1. W3Zn2CdGa6 (Fmmm): DFT-PBEsol E_form 0.12 eV atom⁻¹
2. monoclinic BiAlTe₃ (P2₁/m, no. 11): MVS hole effective mass mh* harmonically averaged over directions 0.302 m0
3. KZnSb (F-43m): DFT-r2SCAN mean atomic volume 27.9 Å^3/atom [measured: KZnSb (P63/mmc): volume = 31.24 Å³/atom (diffraction)]
4. ScBrI2 (P21/m): DFT-r2SCAN volumetric mass density 3.787 g/cm3, average nearest-neighbor distance ⟨dNN⟩ 2.808 Å, a-axis lattice constant 9.717 Å, b-axis lattice constant 3.732 Å, c-axis lattice parameter 10.28 Å, lattice angle β of the conventional cell 117.0 °
5. orthorhombic Ba₂SrO₃ (Cmcm, no. 63): r²SCAN+D3(BJ) highest zone-center phonon frequency of the computed cell 455.6 cm⁻¹, formation energy referenced to the P63/mmc phases of BaO and SrO 17.10 meV/atom
6. trigonal Ti₂RuAl₃ (P3m1, no. 156): DFT-PBEsol lowest optical-branch frequency at the BZ center (negative for an imaginary mode) 39.97 cm⁻¹
7. trigonal KMgBiCl₆ (P312, no. 149): PET-MAD-S 1.6 (machine-learned potential) bulk modulus B 17 GPa
8. triclinic Na₂La₄Ta₂S₁₁O (P1, no. 1), pressure: 6 GPa: revPBE0 calculated minimum direct band gap 2.988 eV
9. rhombohedral Fe₂Pd₂Al (R3̄m, no. 166): EAM (force field) single-crystal elastic constant C44 34.79 GPa, Poisson's ratio (Voigt–Reuss–Hill average) 0.378, longitudinal acoustic velocity (polycrystalline average) 4.620 km/s, transverse elastic wave velocity in the polycrystal 2.049 km/s, Debye temperature from elastic constants 288.8 K
10. orthorhombic VRh (Cmmm, no. 65): DFT-HSE06 lowest optical-branch frequency at the BZ center (negative for an imaginary mode) 154.9 cm⁻¹
11. monoclinic MgHg₃RhNi (C2/m, no. 12), pressure: 12 GPa: optB88-vdW density of states within about 0.2 eV of the Fermi energy 0.413 states/eV per atom
12. hexagonal YZn₂Al₃ (P6/mmm, no. 191): PET-OMAD-S (machine-learned potential) shear modulus (VRH average) 37.87 GPa, isotropic Young's modulus in the Voigt–Reuss–Hill (VRH) scheme 98.03 GPa, single-crystal elastic constant C11 128.3 GPa, single-crystal elastic constant C12 58.98 GPa, single-crystal elastic constant C13 44.72 GPa, single-crystal elastic constant C33 163.4 GPa